Within HISS, lithium gallium diselenide in I-42d, tetragonal is found to have a bulk modulus of 42 GPa.
MnV₃Ti₂ in R-3m, rhombohedral was studied in MACE-MPA-0 (machine-learned potential), where its shear modulus (Hill average) equals 63.50 GPa, its Young's modulus (Hill average) equals 167.6 GPa, its elastic constant C11 equals 221.6 GPa, its elastic constant C12 equals 92.57 GPa, its elastic constant C13 equals 125.1 GPa and its elastic constant C33 equals 291.3 GPa.
Within PBEsol, tantalum diboride in Pmmn, orthorhombic is found to have a bulk modulus of 261 GPa. Experiment gives TaB2 (AlB2-type hexagonal, P6/mmm) a bulk modulus of 336.3 GPa (powder, equation of state from high-pressure X-ray diffraction).
Bi₂ZrCu₂ in P-3m1, trigonal was studied in SOGGA11 (remark: doubtful: it relaxed to a cell whose proportions differ from the given one's by over 8%), where its formation energy equals -0.14 eV/atom.
Ti₂Ta₃N₅ in P-6m2, hexagonal was studied in r2SCAN (remark: doubtful), where its formation energy equals -1.45 eV/atom.
Within r2SCAN, ScBaGeF in P4/nmm, tetragonal (+2% (110) biaxial strain) is found to have a volume of 26.0 Å³/atom.
Ga₃AlS₄F₄ in P3m1, trigonal was studied in HSE06+D3(BJ) (remark: without LO-TO splitting), where its highest zone-center phonon frequency equals 828 cm-1.
Within PET-OMat-S (machine-learned potential), Ga₆N₅As in P31m, trigonal is found to have a formation energy of -0.34 eV/atom.
Within PBEsol, BeCd₂S₂Te in P3m1, trigonal is found to have a formation energy of -0.42 eV/atom.
HfNbSe3Te in P3m1 was studied in optB88-vdW, where its density of states within about 0.2 eV of the Fermi level equals 0.526 states/eV per atom.
Within WC, Zr₂N₂S in I4/mmm, tetragonal is found to have a lowest optical phonon at the zone centre (negative if imaginary) of -42.93 cm⁻¹.
Ir6Zn3ZrAl2 in Immm (-0.75% biaxial strain in the (100) plane) was studied in HISS, where its volume equals 13.8 Å³/atom.
Within PBEsol, CaRaBaSO₆ in F-43m, cubic is found to have a mean electron effective mass of 0.48 m_e.
Within r2SCAN, Hg₂SnMgS₄ in I-42m, tetragonal is found to have a volume of 26.8 Å³/atom.
CuPt₂W in P4/mmm, tetragonal (+1.5% (100) biaxial strain) was studied in HISS+SOC, where its calculated band gap equals 0.00 eV.
Within WC, LuYLi₆P₄ in C2/m, monoclinic (remark: doubtful: it includes the strain energy of another functional's geometry) is found to have a formation energy of -1.02 eV/atom.
Within PBEsol, Pt₃Ir in I4/mmm, tetragonal is found to have a volume of 14.8 Å³/atom.
Within r2SCAN, ordered Sr₀.₅Ca₁.₅Bi₃ in C2, monoclinic is found to have a volume of 33.2 Å³/atom.
Within HSE12s, VNbN₂ in Imm2, orthorhombic (uniaxial strain ∥ [001]: +2.4%) is found to have a density of states within about 0.2 eV of the Fermi level of 0.040 states/eV per atom.
Within PBEsol, HfTi2Mo in Immm (on the lattice of HfTi2Cr) is found to have a lowest optical phonon at the zone centre (negative if imaginary) of 106.0 cm⁻¹.
LiC2O2 in C2/m (+1% biaxial strain in the (010) plane) was studied in PBEsol, where its lowest optical phonon at the zone centre (negative if imaginary) equals 86.87 cm⁻¹.
Within r2SCAN+D3(BJ)-ATM, Cd₃Mg₂S₂Te₃ in Imm2, orthorhombic is found to have a mean electronic relative permittivity of 5.793 and a long-wavelength refractive index (mean over directions) of 2.407.
Within B1WC, CdSnSeO6 in P312 is found to have a calculated band gap of 2.65 eV.
Within SevenNet-0 (machine-learned potential), Fe2AlGa3 in C2 (remark: doubtful: it relaxed to a cell whose proportions differ from the given one's by over 8%) is found to have a volume of 13.2 Å³/atom.